| formula | symmetry | case | experiment | method | remark | result |
|---|---|---|---|---|---|---|
| rutile MgF₂ | P4₂/mnm, no. 136 | +1% biaxial strain in the (001) plane | unstrained MgF2 (P42/mnm): static permittivity 5.5 | PBEsol | - | εs 5.3 |
| CuAlO₂ | P3m1, no. 156 | - | - | MS2 | - | average band velocity magnitude at EF 1.136 10⁵ m/s |
| ScBP₂ | P3̄m1, no. 164 | at 7.5 GPa | - | r²SCAN+rVV10 | - | theoretical band gap 0.00 eV |
| ordered Sc₀.₈₇₅Ga₀.₁₂₅N | R3̄m, no. 166 | - | - | PBE | - | ΔHf -1.67 eV/atom |
| CsBi2 | Fd-3m | - | - | revPBE | doubtful | density of states within about 0.2 eV of the Fermi energy 0.709 states/eV per atom |
| CdSnSeTe | R3m, no. 160 | - | - | SevenNet-l3i5 (machine-learned potential) | - | ΔHf -0.36 eV/atom |
| Cu₃Ni₃In₂Sb₂ | Pmm2, no. 25 | -3.6% biaxial strain in the (001) plane | - | PET-MAD-S 1.6 (machine-learned potential) | - | average volume per atom 15.6 Å³/atom |
| Cu2SeTe | P-6m2 | +0.8% uniaxial strain along [0001] | - | r²SCAN | - | density of states within about 0.2 eV of the Fermi energy 0.579 states/eV per atom; average band velocity magnitude at EF 6.252 10⁵ m/s; E(ε) − E(0) 0.182 meV atom⁻¹; σ_uniaxial (tensile > 0) 0.290 GPa |
| BaCaZr₂O₆ | I4̄2m, no. 121 | on the lattice of BaSrZr2O6 | - | PBE | - | mean nearest-neighbor separation 2.235 angstrom; ⟨d⟩ from the Ca site to its 8 NNs 2.738 angstrom |
| GeBr₂ | - | two-dimensional crystal | - | PBE | - | electron affinity 4.26 eV |
| Ba₂ZrSnO₆ | P4/mmm, no. 123 | +2.4% biaxial strain in the (001) plane, other dimensions held | - | PBE | - | CBM effective mass 0.29 mₑ |
| ordered GeS₀.₅Se₀.₅ | P2₁/m, no. 11 | +3.6% biaxial strain in the (001) plane | - | rev-vdW-DF2 | - | unit cell dimension a 4.514 angstrom; lattice parameter b 3.929 angstrom; lattice constant c 10.59 angstrom; mass density 4.531 g/cm3; mean nearest-neighbor separation 2.496 angstrom; smallest first-neighbour distance of germanium 2.436 angstrom |
| wurtzite AlAs | P63mc | - | AlAs (zinc blende, F-43m): highest zone-centre phonon 363 cm⁻¹ (Raman) | revPBE | without LO-TO splitting | highest optical phonon frequency at Γ 348 cm⁻¹ |
| ReSSe | P63mc | at 1 GPa | - | PBE+D3(BJ) | - | average volume per atom 17.5 Å³/atom |
| ordered Ge₀.₁₂₅Si₀.₈₇₅ | Cmm2, no. 35 | - | - | GFN1-xTB (tight binding) | without LO-TO splitting | highest optical phonon frequency at Γ 461 cm⁻¹ |
| YScAl₂O₆ | P3̄m1, no. 164 | - | - | SevenNet-0 (machine-learned potential) | - | average volume per atom 11.3 Å³/atom |
| CdSbSnBr | Pmmn | - | - | PBEsol | - | unit cell dimension a 4.085 angstrom; lattice parameter b 4.252 angstrom; lattice constant c 12.59 angstrom; mass density 6.570 g/cm3; mean nearest-neighbor separation 3.029 angstrom; smallest first-neighbour distance of cadmium 2.947 angstrom |
| ordered SnS₁.₅Se₀.₅ | P3m1, no. 156 | +1% biaxial strain in the (0001) plane | - | PET-MAD-S 1.6+D3(BJ) (machine-learned potential) | - | average volume per atom 24.0 Å³/atom |
| AgLi₃H₈N₄ | I4̄, no. 82 | - | - | vdW-DF-C09 | doubtful | hole effective mass (harmonic mean over directions) 2.529 mₑ |
| Al3PAsSb | Cm | +3% biaxial strain in the (001) plane | - | PBEsol | - | average volume per atom 24.8 Å³/atom |
| cubic In₂Ge₂O₇ | - | - | - | PBEsol | - | unit cell dimension a 9.766 angstrom; mass density 6.944 g/cm3; mean nearest-neighbor separation 1.953 angstrom; smallest first-neighbour distance of germanium 1.893 angstrom; maximum first-shell Ge–neighbour separation r_max 1.893 angstrom |
| beta-Ta₂N | - | - | formation enthalpy -270.7 kJ/mol (298.15 K, combustion bomb calorimetry) | vdW-DF-C09 | doubtful: it includes the strain energy of another functional's geometry | ΔHf -1.22 eV/atom |
| InBiPBr | - | two-dimensional crystal, +4% biaxial strain in its plane | - | PBE | - | lowest zone-center optical phonon frequency (negative if imaginary) 47.11 cm⁻¹ |
| A-type Y2O3 | P-3m1 | - | Y2O3 (Ia-3): formation enthalpy -1905.3 kJ/mol (298 K) | r²SCAN+D3(BJ) | - | ΔHf -3.88 eV/atom |
| rutile TiO₂ | - | - | shear modulus 108.1 GPa (rutile, isotropic polycrystalline average), Young's modulus 283 GPa (rutile, ceramic), Poisson's ratio 0.28 (296 K, purity 99.6%, sample density 4.01 g/cm3) | GFN1-xTB (tight binding) | - | shear modulus (VRH average) 87.84 GPa; VRH Young's modulus 219.3 GPa; energy difference ΔE with respect to the C2/m phase 8.28 meV atom⁻¹; VRH Poisson's ratio 0.248 |
| CrSbI | P-6m2 | - | - | rev-vdW-DF2 | - | mass density 5.803 g/cm3; mean nearest-neighbor separation 2.784 angstrom; unit cell dimension a 3.885 angstrom; lattice constant c 13.16 angstrom; ⟨d⟩ from the Cr site to its 6 NNs 2.784 angstrom |
| In₄Ga₃AlN₈ | P3m1, no. 156 | -1.5% biaxial strain in the (11-20) plane | - | MACE-MPA-0 (machine-learned potential) | - | E(ε) − E(0) 4.706 meV atom⁻¹; mean biaxial stress (tension positive) -3.631 GPa |
| Sn₂Si₃C₂Ge₃ | R3m, no. 160 | +2.4% biaxial strain in the (0001) plane | - | SevenNet-l3i5 (machine-learned potential) | - | average volume per atom 19.6 Å³/atom |
| Rb4Ca3CdCl12 | Im-3m | +1.5% uniaxial strain along [001] | - | LDA | - | CBM effective mass 0.45 mₑ |
| orthorhombic perovskite KNbO₃ | - | +0.75% shear strain between [100] and [010] | - | MACE-MPA-0 (machine-learned potential) | - | E(ε) − E(0) 0.191 meV atom⁻¹; τ 0.591 GPa |
| Pb₄SOSeTe | Pm, no. 6 | - | - | rev-vdW-DF2 | doubtful | CBM effective mass 0.39 mₑ |
| GaSn | Imm2, no. 44 | +2% biaxial strain in the (001) plane, other dimensions held | - | PBE | - | density of states within about 0.2 eV of the Fermi energy 0.516 states/eV per atom; E(ε) − E(0) 5.860 meV atom⁻¹; mean biaxial stress (tension positive) 1.863 GPa |